Calculated properties

Compound; Symmetry; System; Theory; Remark; Result; expt.
lithium hexafluorostannate (Li2SnF6); No. 162; -; LDA+U; -; volume 10.2 Å3/atom; -
Co7MnNi2; No. 156; -; r2SCAN; -; "electronic density of states near the Fermi level (within about 0.2 eV) 0.684 states/eV per atom; spin polarisation near the Fermi level -60.53 %; maximum spin magnetic moment on a single atom 3.437 μ_B"; -
NaTbO2; R-3m; -; SevenNet-0 (machine-learned potential); -; volume 14.5 Å3/atom; -
InAlPBi; No. 156; -; r2SCAN; -; "density ρ 5.578 g/cm^3; mean nearest-neighbor separation 2.592 angstrom; cell length a 4.259 angstrom; cell parameter along the c axis 7.234 angstrom; average distance from the Bi site to its 4 nearest neighbors 2.782 angstrom"; -
Ta4V6GeSi; No. 164; (0001)-plane biaxial strain: +2%; r2SCAN; -; volume 15.1 Å3/atom; -
Pd3InSn2; P-6m2; -; revTPSS; -; electronic density of states near the Fermi level (within about 0.4 eV) 0.509 states/eV per atom; -
Ba4SbTe2I; No. 67; -; PBEsol; doubtful: it relaxed to a cell whose proportions differ from the given one's by over 8%; E − E(I4/mmm ordering) 13.54 meV per atom; -
Nb6MnMg; Pm-3; -2.4% uniaxial strain along [111]; MACE-MPA-0 (machine-learned potential); -; volume 17.6 Å3/atom; -
FeCo3Pt4Ni6; No. 6; -; EAM (force field); -; volume 12.0 Å3/atom; -
AuAsSe; No. 11; -; PBEsol; -; volume 20.0 Å3/atom; -
Sc2InGa2N5; No. 160; under 3 GPa; LDA; -; calculated smallest valence-to-conduction band gap at the same k-point 1.134 eV; -
krypton (Kr); No. 194; -; B3PW91; -; calculated smallest valence-to-conduction band gap at the same k-point 9.222 eV; Kr (solid, Fm-3m): band gap = 11.6 eV (single crystal)
EuMgBi2; No. 139; -; v2-sregTM; doubtful: the average over energy may be far from the value at the Fermi level itself, and can even change the other way; "electronic density of states near the Fermi level (within about 0.2 eV) 1.319 states/eV per atom; spin polarisation near the Fermi level 90.23 %"; -
Sr2CoZnO2Te2; P3m1; -; LDA; doubtful: it includes the strain energy of another functional's geometry; formation enthalpy -1.55 eV per atom; -
hexachlorobenzene (C6Cl6); -; (100)-plane biaxial strain: +1%; TASK; -; calculated smallest valence-to-conduction band gap at the same k-point 4.310 eV; -
wurtzite boron phosphide; -; [1-100]–[11-20] shear strain: +6.75%; GFN1-xTB (tight binding); -; calculated smallest valence-to-conduction band gap at the same k-point 1.963 eV; BP (F-43m): smallest direct gap = 4.25 eV (film, photo- and electroreflectance)
Co3Ni; No. 194; -; TPSS; -; net magnetization 1.39 μB/atom; -
Ge2H7N3O2; No. 2; -; mBJ; -; calculated smallest valence-to-conduction band gap at the same k-point 4.702 eV; -
CaBi4O6Br2; I4/mmm; -; r²SCAN+D3(BJ); -; volume 18.5 Å3/atom; -
La2STeH2; No. 164; -; HSE06; doubtful; calculated VBM–CBM gap 2.50 eV; -
Co5Ga4Al; P4/mmm; -; HSE12s+SOC; -; calculated VBM–CBM gap 0.00 eV; -
Fe4CoRh; No. 216; -; PBEsol; -; volume 11.3 Å3/atom; -
W2TiSe4Te2; No. 156; -; PBEsol+DMFT; -; "maximum long-time d-shell magnetic moment in the paramagnetic phase 0.221 μ_B; largest instantaneous d-shell magnetic moment 1.633 μ_B; quasiparticle mass renormalization 1.128"; -
In2GeO2; No. 139; -; PBEsol; -; volume 15.9 Å3/atom; -